* Pt2Te2SeS (space group Pm, no. 6): PET-MAD-S 1.6 (machine-learned potential) shear modulus (Hill average) 23.31 GPa, Young's modulus (Hill average) 58.38 GPa, Poisson's ratio (Hill average) 0.253, longitudinal speed of sound in a polycrystal 2.809 km/s, transverse speed of sound in a polycrystal 1.616 km/s, elastic Debye temperature 186.7 K
* In4NPAs2 (space group R3m, no. 160): PET-MAD-S 1.6 (machine-learned potential) shear modulus (Hill average) 28.45 GPa, Young's modulus (Hill average) 75.07 GPa, elastic constant C11 108.8 GPa, elastic constant C12 49.91 GPa, elastic constant C13 42.38 GPa, elastic constant C33 138.0 GPa
* Sc4InGaN6 (space group C2/m, no. 12): PET-MAD-S 1.6 (machine-learned potential) shear modulus (Hill average) 128.8 GPa, Young's modulus (Hill average) 319.0 GPa, Poisson's ratio (Hill average) 0.238, longitudinal speed of sound in a polycrystal 8.246 km/s, transverse speed of sound in a polycrystal 4.835 km/s, elastic Debye temperature 712.0 K
* ZrTiGe2Si2 (space group F222, no. 22): PET-OMat-S (machine-learned potential) shear modulus (Hill average) 81.80 GPa, Young's modulus (Hill average) 198.8 GPa
* IrCu (space group P-6m2, no. 187): MACE-MPA-0 (machine-learned potential) shear modulus (Hill average) 91.86 GPa, Young's modulus (Hill average) 244.9 GPa, elastic constant C11 443.6 GPa, elastic constant C12 234.4 GPa, elastic constant C13 137.9 GPa, elastic constant C33 340.3 GPa
* YLuAl2O6 (space group P-3m1): MACE-MPA-0+D3(BJ) (machine-learned potential) shear modulus (Hill average) 86.03 GPa, Young's modulus (Hill average) 222.2 GPa, elastic constant C11 246.0 GPa, elastic constant C12 121.2 GPa, elastic constant C13 148.4 GPa, elastic constant C33 285.8 GPa
* Fe3Pt3PdNi5 (space group Pm, no. 6): EAM (force field) shear modulus (Hill average) 51.04 GPa, Young's modulus (Hill average) 139.6 GPa, Poisson's ratio (Hill average) 0.368, longitudinal speed of sound in a polycrystal 4.311 km/s, transverse speed of sound in a polycrystal 1.972 km/s, elastic Debye temperature 287.8 K
* AuAg3 (space group Pm-3m, no. 221), at the lattice parameters of AuZn3: PET-OMAD-S (machine-learned potential) shear modulus (Hill average) 74.74 GPa, Young's modulus (Hill average) 204.0 GPa, elastic constant C11 311.5 GPa, elastic constant C12 220.6 GPa, elastic constant C44 104.3 GPa, Poisson's ratio (Hill average) 0.364
* diamond cubic silicon: r²SCAN shear modulus (Hill average) 69.36 GPa, Young's modulus (Hill average) 168.3 GPa, elastic constant C11 169.2 GPa, elastic constant C12 62.20 GPa, elastic constant C44 82.51 GPa; vs experimental value: shear modulus = 66.6 GPa (isotropic aggregate from single-crystal elastic data), Young's modulus = 160 GPa (298 K), C11 = 166 GPa (diamond, ultrasonic wave propagation), C12 = 63.9 GPa (diamond cubic, single crystal, 300 K, picosecond acoustics phonon imaging), C44 = 79.6 GPa (diamond, single crystal, pure)
* cubic strontium stannate: optB88-vdW shear modulus (Hill average) 90.75 GPa, Young's modulus (Hill average) 222.5 GPa, elastic constant C11 265.8 GPa, elastic constant C12 70.10 GPa, elastic constant C44 86.32 GPa
* β-molybdenum disilicide (space group P6_222, no. 180): CHGNet 0.3.0 (machine-learned potential) shear modulus (Hill average) 29.19 GPa, Young's modulus (Hill average) 83.02 GPa, elastic constant C11 221.7 GPa, elastic constant C12 157.5 GPa, elastic constant C13 149.7 GPa, elastic constant C33 239.8 GPa; vs experimental value: MoSi2 (I4/mmm): Young's modulus = 406.9 GPa (ceramic, about 5% porosity); MoSi2 (tetragonal, I4/mmm): shear modulus = 162.9 GPa (298 K, about 95% dense, 5.966 g/cc)
* In4GaN3As2 (space group R3m): PET-MAD-S 1.6 (machine-learned potential) shear modulus (Hill average) 28.36 GPa, Young's modulus (Hill average) 76.95 GPa, elastic constant C11 118.3 GPa, elastic constant C12 67.30 GPa, elastic constant C13 65.84 GPa, elastic constant C33 185.6 GPa
* ordered Sn0.2Si0.8C (space group P3m1, no. 156): MACE-MPA-0+D3(BJ) (machine-learned potential) shear modulus (Hill average) 124.4 GPa, Young's modulus (Hill average) 308.3 GPa, elastic constant C11 394.1 GPa, elastic constant C12 114.0 GPa, elastic constant C13 80.31 GPa, elastic constant C33 433.4 GPa
* HfGe2SiO8 (space group C2/m): MACE-MPA-0 (machine-learned potential) shear modulus (Hill average) 126.5 GPa, Young's modulus (Hill average) 317.7 GPa
* cuprite (copper(I) oxide): MACE-MPA-0 (machine-learned potential) shear modulus (Hill average) 8.61 GPa, Young's modulus (Hill average) 25.22 GPa, elastic constant C11 130.9 GPa, elastic constant C12 107.2 GPa, elastic constant C44 6.96 GPa, Poisson's ratio (Hill average) 0.464; vs experimental value: shear modulus = 10.35 GPa (Cu2O type, Hill average from single-crystal elastic constants, ultrasonic pulse), Young's modulus = 30.12 GPa (cuprite, 293 K), C11 = 126.1 GPa (cuprite, 293 K), C12 = 105 GPa (cuprite, simple cubic, quoted earlier experiment), C44 = 12.14 GPa (293 K, ultrasonic pulse echo), Poisson's ratio = 0.454 (single crystal, ultrasonic)
* Al3PAsSb (space group Cm): SevenNet-0 (machine-learned potential) shear modulus (Hill average) 27.87 GPa, Young's modulus (Hill average) 73.76 GPa, Poisson's ratio (Hill average) 0.324, Vickers hardness (empirical estimate) 4.208 GPa, longitudinal speed of sound in a polycrystal 5.508 km/s, transverse speed of sound in a polycrystal 2.813 km/s